As measured, unstrained PbNb2O6 (R3m) has a volume of 13.62 Å³/atom (diffraction). According to PET-OMAD-S (machine-learned potential), PbNb2O6 in R3 (+0.5% biaxial strain in the (0001) plane) has a volume of 13.7 Å³/atom.
At the vdW-DF-C09 level, GaBNP in P3m1 shows a volume of 13.0 Å³/atom.
At the GGA-PBE level, TaV2Fe9 in P4/mmm, no. 123 shows a lattice constant a of 3.996 Å and a lattice constant c of 9.069 Å.
According to GGA-PBEsol, Pb6SeS5 in C2/m (remark: doubtful) has a hole mass (harmonic mean over directions) of 0.125 m_e.
As measured, unstrained ZnO (P63mc) has a highest zone-centre phonon of 551.7 cm⁻¹ (single crystal, 10 K, inelastic neutron scattering). According to PW91, B1 zinc oxide (+2% axial strain in the [110] direction) (remark: without LO-TO splitting) has a top optical phonon of 254 cm-1.
According to LDA, Ge2SeTe in R-3m, no. 166 has an energy of formation of -0.16 eV/atom.
At the HSE06@PBE level, In2GeSiO7 in Cm, no. 8 (shear strain of +4.5% between the [100] and [010] directions) shows a calculated smallest direct gap of 4.251 eV.
At the GGA-PBEsol level, NaSn2As2 in R-3m, no. 166 (ε_biax = +1% in the (0001) plane) shows a strain normal to the (0001) plane of -0.785 %.
At the GGA-PBE level, GeSi2O6 in C2, no. 5 (+2% strain along [001], no Poisson relaxation) (remark: doubtful) shows a hole mass (harmonic mean over directions) of 3.491 m_e.
According to r²SCAN, MgSiSb2 in R3m, no. 160 has a volume of 30.9 Å³/atom.
According to r²SCAN, SrAlSnH in P3m1, no. 156 has an energy of formation of -0.55 eV/atom.
At the vdW-DF-C09 level, TiTa2Al9 in Fmmm, no. 69 (+1.5% biaxial strain parallel to (001), zero out-of-plane strain) shows a calculated band gap of 0.00 eV.
According to GGA-PBEsol, LaYGa2O6 in R32, no. 155 (remark: doubtful) has a hole mass (harmonic mean over directions) of 1.614 m_e.
In experiments on unstrained PbS0.5Se0.5 (alloy, Fm-3m), the band gap is 0.33 eV (300 K). At the GGA-PBEsol level, Pb2SSe in P4/nmm, no. 129 (ε_biax = -0.75% in the (001) plane) (remark: doubtful: the gap is so narrow that the bands may be crossed or inverted) shows a calculated smallest direct gap of 0.118 eV.
At the GGA-PBE level, NiCu in Pm-3m (remark: doubtful: it includes the strain energy of another functional's geometry) shows an energy relative to the CuPt type structure of 72.70 meV/atom.
In the lab, Zn3As2 (Pn-3m) at ambient pressure shows a = 5.81 Å (diffraction). In the lab, Zn3As2 (phase not stated) at ambient pressure shows a density of 5.578 g/cm³ (300 K, pycnometry). At the GGA-PBEsol level, zinc arsenide (Zn3As2) in Pn-3m, no. 224 (pressure: 6 GPa) shows a lattice constant a of 5.693 Å, a density of 6.226 g/cm³, a mean distance to the nearest neighbour of 2.465 Å, a shortest distance from As to its first shell of neighbours of 2.465 Å, a longest distance from As to its first shell of neighbours of 2.465 Å and a change in volume of -7.152 %.
At the GGA-PBEsol level, CdZnSnO4 in Imma, no. 74 shows an energy of formation of -1.45 eV/atom.
According to PET-MAD-S 1.6 (machine-learned potential), SnSi3O8 in Cmmm (+1.2% uniaxial strain along [100]) has an energy relative to the unstrained cell of 1.839 meV/atom and a uniaxial stress, positive in tension of 5.534 GPa.
According to GW (G₀W₀@PBE), scandium tantalate (ScTaO4) in P-4m2, no. 115 has a calculated band gap of 3.81 eV.
According to SevenNet-l3i5 (machine-learned potential), CoPt2Ni in Pmmm, no. 47 (-4.5% biaxial strain parallel to (001), zero out-of-plane strain) has an energy relative to the unstrained cell of 99.85 meV/atom and a mean in-plane stress, positive in tension of -30.52 GPa.
Measurements on unstrained LiNbO3 (R3c) find a volume of 10.62 Å³/atom (293 K, diffraction). According to CHGNet 0.3.0+D3(BJ) (machine-learned potential), LiNbO3 in C2/m (-0.5% uniaxial strain along [010]) has a volume of 11.9 Å³/atom.
According to GGA-PBEsol, Pb3SnTi2O9 in Pm, no. 6 (remark: doubtful) has a hole mass (harmonic mean over directions) of 0.568 m_e.
When unstrained Zr (P63/mmc) is measured, the volume is 23.28 Å³/atom (diffraction). At the GGA-PBEsol level, hcp zirconium (ε_biax = +3% in the (10-10) plane) shows a volume of 23.2 Å³/atom.
According to RPBE, stannite-type copper manganese tin sulfide (remark: doubtful: it includes the strain energy of another functional's geometry) has an energy of formation of -0.34 eV/atom.